DFT results

Calculations on Ni2PdSi4 (space group No. 166) with DFT (r2SCAN) yield an energy of formation of -0.41 eV per atom.
Calculations on Ba5Al9 (space group No. 166) with DFT (r2SCAN) yield a shear modulus of 30 GPa and a Young's modulus of 72 GPa.
With r2SCAN+rVV10, we obtain for rhombohedral ZIS (space group No. 160) a volume of 22.7 Å³ per atom. Measurements on it find a volume of 22.65 Å³/atom (diffraction).
With DFT (r2SCAN), we obtain for the (11-23) Zr3ON surface (space group No. 148) a surface energy of 1.76 J/m².